Calculations on Si substituting for Ga in InGaAl₂N₄ in #6 (substituted fraction x = 1/4) with revPBE+D3(BJ) (remark: doubtful: it includes the strain energy of another functional's geometry) yield a substitutional energy of -0.64 eV.

Calculations on a neutral Ti vacancy defect in HfTiBN in #160 (28-site supercell, all Δμ = 0 relative to the elemental phases) with GGA-PBEsol yield an E_f of 4.65 eV.

Calculations on In substituting for Ge in Cu₂GeSe₃ in #8 (substituted fraction x = 1/5) with GGA-PBE yield a substitutional energy of -0.70 eV.

With GGA-PBE, we obtain for a (0001)-oriented surface of A-Gd₂O₃ (17.5 Å thin film) (remark: doubtful: it includes the strain energy of another functional's geometry) a γ_surf of 0.63 J/m^2.

Calculations on HfSnO₄ in #65 (biaxial ε∥ = +3% on (001) ≡ {001}_tet) with GGA-PBEsol yield a lattice constant a of 6.977 Å, a unit cell dimension b of 7.029 Å and a c-axis lattice parameter of 3.140 Å.

Calculations on a neutral Sr vacancy defect in Ba₃Sr in #225 (supercell size: 32 atoms) with GGA-PBE yield a N(E) within ~0.4 eV of EF of 1.191 states/eV per atom.

With PBE+D3(BJ), we obtain for a (11-20)-oriented surface of AgBiS₂ in #166 (8.0 Å thin film) a computed lowest direct bandgap of 0.884 eV.

Calculations on CaF2-type NiSi₂ with GGA-PBE yield a volume per atom of 13.4 Å3/atom. In experiments on it, the volume is 13.17 Å³/atom (diffraction).

Calculations on a (100)-oriented surface of Ni₂Cu₃ in #12 (3.6 Å thin film) with GGA-PBEsol yield a N(E) within ~0.2 eV of EF of 1.268 states/eV per atom.

With GGA-PBE, we obtain for a (11-20)-oriented surface of B₂PSb in #156 (3.5 Å thin film) an IP of 5.13 eV.

Calculations on Hf substituting for Zr in TiZrCN in R3m (1 in 7) with r2SCAN+rVV10 yield a N(E) within ~0.4 eV of EF of 0.286 states/eV per atom.

With GGA-PBE, we obtain for CdSnSiGeO₇ in #1 a CdSnGe₂O₇–CdSnSi₂O₇ mixing energy (C2 endmembers as reference) of 2.185 meV per atom.

Calculations on a (001)-oriented surface of CeTe in #225 (12.5 Å thin film) with SevenNet-0 (machine-learned potential) yield a γ_surf of 0.33 J/m^2.

Calculations on a (0001)-oriented surface of lonsdaleite (C) in #194 (film thickness: 6.2 Å, termination: H) with HSE06@PBE yield a computed bandgap energy of 3.37 eV. As measured, C (diamond, Fd-3m) has a band gap of 5.45 eV (undoped).

With GGA-PBE, we obtain for an ultrathin sheet of HfTiSe₄ in #12 (layer count 1) a work function φ of 5.22 eV.

With DFT-LDA, we obtain for an ultrathin sheet of monoclinic GeAs (2-layer) an EA of 4.26 eV.

With GGA-PBE, we obtain for a neutral Sb vacancy defect (site 1 of 2) in In₄AsSb₃ in #115 (32-site supercell, all Δμ = 0 relative to the elemental phases) (remark: doubtful) an E_f of 1.92 eV.

Calculations on HfZr₃SSe₇ in #156 with PBE+D3(BJ) yield a lattice constant a of 3.722 Å and a c-axis lattice parameter of 24.04 Å.

Calculations on Ge₄SnSiN₈ in #6 with vdW-DF-cx (remark: doubtful: it includes the strain energy of another functional's geometry) yield a Ge₂SiN₄–Ge₂SnN₄ mixing energy (Pm endmembers as reference) of 36.48 meV per atom.

With GGA-PBEsol, we obtain for Li₄AuCuSb₂ in #160 a volume per atom of 16.2 Å3/atom.

With r2SCAN+rVV10, we obtain for Ni₂SiGe in #26 a N(E) within ~0.2 eV of EF of 0.242 states/eV per atom.

With DFT-LDA, we obtain for a neutral Se vacancy defect (next to 1 Ga and 3 In) in ScInGa₂Se₆ in #164 (supercell size: 40 atoms) a N(E) within ~0.4 eV of EF of 0.300 states/eV per atom.

With r²SCAN, we obtain for a neutral Te vacancy defect in a sheet of GaGeTe (supercell size: 24 atoms) (remark: doubtful) an EA of 4.61 eV.

Calculations on neutral antisite Si on the Ge sublattice in GeSi₄ in #74 (in the germanium-rich limit, using a cell of 30 atoms) with r²SCAN yield an E_f of -0.04 eV.

Calculations on Si2CGe in P3m1 with AM05 yield a N(E) within ~0.4 eV of EF of 0.214 states/eV per atom.

Calculations on LiBC₅ in #38 with GGA-PBEsol yield a N(E) within ~0.2 eV of EF of 0.023 states/eV per atom.

With r2SCAN+SOC, we obtain for a (10-10)-oriented surface of LaPtIn in #189 (6.7 Å thin film) a work function φ of 2.66 eV.

Calculations on the (110) surface of Pd2LiBi in Fm-3m (6.8 Å film) with GGA-PBE yield a work function φ of 3.83 eV.

With HSE06@PBE, we obtain for CdZnAlGa₃O₈ in #8 a computed bandgap energy of 2.76 eV.

Calculations on NiAl₂ in #12 with DFT-LDA (remark: doubtful: it includes the strain energy of another functional's geometry) yield a ΔHf of -0.40 eV atom⁻¹.

With GGA-PBE, we obtain for NiPtGeSi in #31 a frequency of the lowest Γ-point optical mode (negative values denote imaginary frequencies) of 63.42 cm-1.

With MACE-MPA-0 (machine-learned potential), we obtain for TiMoN₂O₂ in #12 a volume per atom of 13.3 Å3/atom.